Calculated properties

AgInS2 (Pna21)
functional: r2SCAN+rVV10
calculated least direct gap: 0.93 eV
measured: band gap = 1.94 eV (powder, diffuse reflectance)

SbSiTe3 (#148)
functional: r2SCAN
calculated least direct gap: 0.92 eV
measured: band gap = 0.6 eV (powder, optical absorption edge)